{"compound": "cubic MgO", "space_group": "#225", "system": "(001) surface plane, slab thickness = 10.5 Å", "observed": "MgO (Fm-3m): electron affinity 0.85 eV", "method": "r²SCAN", "electron affinity [eV]": 1.2}
{"compound": "zinc-blende InP", "space_group": "#216", "system": "(110) surface plane, slab thickness = 8.3 Å", "observed": "electron affinity 4.4 eV ((110) face, derived from the photoelectric threshold)", "method": "PBE+D3(BJ)", "electron affinity [eV]": 3.7}
{"compound": "tetragonal In₂AlAs₃", "space_group": "#119", "system": "(100) surface plane, slab thickness = 10.5 Å", "method": "HSE06@PBE", "electron affinity [eV]": 3.9}
{"compound": "orthorhombic Zr₃HfSe₈", "space_group": "#25", "system": "isolated sheet, 2-layer-thick film", "method": "HSE06@PBE", "remark": "doubtful", "electron affinity [eV]": 4.6}
{"compound": "trigonal In₂SeS", "space_group": "#164", "system": "isolated sheet, 1 ML", "method": "PBE+D3(BJ)", "remark": "doubtful", "electron affinity [eV]": 4.4}
{"compound": "AgGaS2", "system": "(110) film, about 8 Å thick (on the ordered crystal's own axes), with Te for the outermost S", "method": "r²SCAN", "electron affinity [eV]": 3.7}
{"compound": "monoclinic InGa₃As₃Sb", "space_group": "#8", "system": "(010) surface plane, slab thickness = 10.4 Å", "method": "HSE06+D3(BJ)", "electron affinity [eV]": 4.0}
{"compound": "SnGeBi4Te8", "space_group": "C2/m", "system": "sheet, 1 layer", "method": "DFT-LDA", "electron affinity [eV]": 4.3}
{"compound": "monoclinic InGaAl₂P₄", "space_group": "#8", "system": "(010) surface plane, slab thickness = 7.9 Å", "method": "HSE06@PBE", "electron affinity [eV]": 3.9}
{"compound": "rhombohedral Pb₄SnTe₅", "space_group": "#166", "system": "(11-20) surface plane, slab thickness = 4.5 Å", "method": "GGA-PBEsol", "electron affinity [eV]": 3.7}
{"compound": "rhombohedral RbSbF₆", "space_group": "#148", "system": "(11-20) surface plane, slab thickness = 11.6 Å", "method": "r2SCAN+D3(BJ)-ATM", "electron affinity [eV]": 3.9}
{"compound": "tetragonal SnGeTe₂", "space_group": "#123", "system": "(110) surface plane, slab thickness = 6.1 Å", "method": "DFT-LDA", "electron affinity [eV]": 3.8}
{"compound": "β-Mn2V2O7", "space_group": "C2/m", "system": "(010) surface, 8.5 Å film", "observed": "Mn2V2O7 (phase not stated): electron affinity 3.9 eV (intrinsically n-doped film, UPS and optical gap)", "method": "r²SCAN", "electron affinity [eV]": 4.4}
{"compound": "zhangpeishanite (BaFCl)", "system": "(100) surface plane, slab thickness = 4.4 Å", "method": "vdW-DF-cx", "electron affinity [eV]": 1.0}
{"compound": "trigonal InGaSbAs", "space_group": "#156", "system": "(11-20) surface plane, slab thickness = 4.3 Å", "method": "GGA-PBEsol", "electron affinity [eV]": 3.8}
{"compound": "Ga₂TeS", "system": "isolated sheet", "method": "DFT-LDA", "remark": "doubtful", "electron affinity [eV]": 4.0}